{"formula": "Pb6SnS7", "sg": "R-3m, no. 166", "xc": "DFT-HSE06", "calculated band gap [eV]": 0.78}
{"formula": "AuNiPdSn", "sg": "P3m1, no. 156", "case": "-3% (11-20) biaxial strain, out-of-plane dimension fixed", "xc": "DFT-PBE", "calculated band gap [eV]": 0.00}
{"formula": "Cu", "sg": "Fm-3m", "case": "at 5 GPa", "xc": "DFT-PBEsol", "calculated band gap [eV]": 0.00, "experiment": "Cu (Fm-3m) at ambient pressure: band gap = 0 eV (a metal, no gap)"}
{"formula": "SrZrPd2Bi2", "sg": "R3m, no. 160", "case": "+1% strain applied along the [1-100] axis", "xc": "DFT-PBE", "remark": "doubtful: so small a gap may close between the k-points", "calculated band gap [eV]": 0.03}
{"formula": "ordered CdS0.5Se0.5", "sg": "Cm, no. 8", "case": "Cm-ordered, unlike-pair fraction 44%", "xc": "DFT-r2SCAN", "calculated band gap [eV]": 1.24}
{"formula": "ZnGeO2", "sg": "C2/m, no. 12", "case": "at 1.5 GPa", "xc": "optB88-vdW", "calculated band gap [eV]": 0.90}
{"formula": "NbZr3O8", "sg": "P-4m2, no. 115", "case": "at 1.5 GPa", "xc": "revPBE", "calculated band gap [eV]": 0.00}
{"formula": "anatase-type ZrO2", "case": "under biaxial strain of +1.5% in the (001) plane", "xc": "HSE06@PBE", "calculated band gap [eV]": 5.72, "experiment": "unstrained ZrO2 (P21/c): band gap = 5.5 eV"}
{"formula": "ordered Ge0.375Si0.625", "sg": "P3m1, no. 156", "case": "under biaxial strain of -1.5% in the (0001) plane", "xc": "GW (G0W0@PBE)", "calculated band gap [eV]": 0.77}
{"formula": "ordered SnS1.5Se0.5", "sg": "Pmc21, no. 26", "xc": "HSE06@PBE", "calculated band gap [eV]": 1.40}
{"formula": "WCrS4", "sg": "P-6m2, no. 187", "xc": "DFT-HSE06", "calculated band gap [eV]": 0.45}
{"formula": "cubic double perovskite Sr2MgWO6", "xc": "HSEsol", "calculated band gap [eV]": 4.10, "experiment": "Sr2MgWO6 (I4/m): optical gap = 3.6 eV (at room temperature, from the onset of optical absorption)"}
{"formula": "CdZnSSe", "sg": "P3m1, no. 156", "case": "-2.25% (0001) biaxial strain, out-of-plane dimension fixed", "xc": "DFT-PBEsol", "calculated band gap [eV]": 0.73, "experiment": "Cd0.5Zn0.5S0.5Se0.5 (wurtzite, P63mc): band gap = 2.43 eV (film, 300 K, optical transmission)"}
{"formula": "GeBi2Te4", "sg": "R3m, no. 160", "xc": "HSEsol", "calculated band gap [eV]": 0.54, "experiment": "GeBi2Te4 (R-3m): band gap = 0.2 eV"}
{"formula": "Rb2ScAgBr6", "sg": "P4/mmm, no. 123", "case": "P4/mmm-ordered, unlike-pair fraction 67%", "xc": "DFT-HSE06", "calculated band gap [eV]": 3.17}
{"formula": "Ag9InSn2", "sg": "P-6m2, no. 187", "case": "+2.4% (11-20) biaxial strain, out-of-plane dimension fixed", "xc": "DFT-PBEsol", "calculated band gap [eV]": 0.00}
{"formula": "InGaP2", "sg": "P3m1", "case": "+4.5% shear strain between [11-20] and [1-100]", "xc": "HSE06@PBE", "calculated band gap [eV]": 1.24, "experiment": "unstrained Ga0.5In0.5P (alloy, F-43m): band gap = 1.9 eV (298 K, direct, random alloy (disordered Ga/In))"}
{"formula": "K2SeBr6", "sg": "Fm-3m, no. 225", "xc": "HSE06@PBE", "calculated band gap [eV]": 2.43}
{"formula": "K4CdP2", "sg": "R-3m, no. 166", "xc": "DFT-PBE", "calculated band gap [eV]": 0.94}
{"formula": "WO3", "sg": "Cmcm, no. 63", "case": "shear strain of +3% between the [001] and [100] directions", "xc": "HSE06@PBE", "calculated band gap [eV]": 2.94, "experiment": "unstrained WO3 (P21/c): band gap = 2.7 eV"}
{"formula": "zinc blende BAs", "xc": "HSE06@PBE", "calculated band gap [eV]": 1.82, "experiment": "band gap = 1.82 eV (zincblende)"}
{"formula": "ordered W0.5Mo0.5", "sg": "Cmmm, no. 65", "case": "+1.5% strain applied along the [001] axis", "xc": "DFT-PBEsol", "calculated band gap [eV]": 0.00}
{"formula": "rhombohedral Al4C3", "sg": "R-3m, no. 166", "case": "under biaxial strain of +1.6% in the (0001) plane", "xc": "DFT-PBE", "calculated band gap [eV]": 1.33, "experiment": "unstrained Al4C3 (R-3m): band gap = 2.3 eV (single crystal, optical absorption)"}
{"formula": "ordered Mg0.5Zn0.5S", "sg": "P-4m2, no. 115", "xc": "GW (G0W0@PBE)", "calculated band gap [eV]": 4.00}
{"formula": "Na4SnO4", "sg": "P-1, no. 2", "xc": "PBE0@PBE", "calculated band gap [eV]": 4.49}
{"formula": "MgZnGe2O6", "sg": "R3", "case": "+1.6% uniaxial strain along [0001]", "xc": "HSE06@PBE", "calculated band gap [eV]": 4.76}
{"formula": "Ga3AlN4", "sg": "P3m1", "xc": "PW91", "calculated band gap [eV]": 2.19, "experiment": "Al0.25Ga0.75N (alloy, amorphous): optical gap = 4.1 eV (film, from transmission cutoff near 300 nm, UV-visible transmission)"}
{"formula": "InGaAlP3", "sg": "P3m1, no. 156", "case": "shear strain of +1.5% between the [0001] and [11-20] directions", "xc": "DFT-r2SCAN", "calculated band gap [eV]": 1.50}
{"formula": "V2Ir3Cu3", "sg": "P-4m2", "xc": "MS2", "calculated band gap [eV]": 0.00}
{"formula": "Hg2Cd2S3Se", "sg": "P3m1, no. 156", "xc": "r2SCANh", "calculated band gap [eV]": 0.76}
{"formula": "H4PF", "sg": "P63mc, no. 186", "xc": "HSE06@PBE", "calculated band gap [eV]": 7.19}
{"formula": "ordered In0.5Ga0.5N", "sg": "P-4m2, no. 115", "case": "+3% strain applied along the [001] axis", "xc": "HSE06@PBE", "calculated band gap [eV]": 1.25, "experiment": "In0.5Ga0.5N (alloy, wurtzite, P63mc): band gap = 1.75 eV (film, 295 K, optical absorption)"}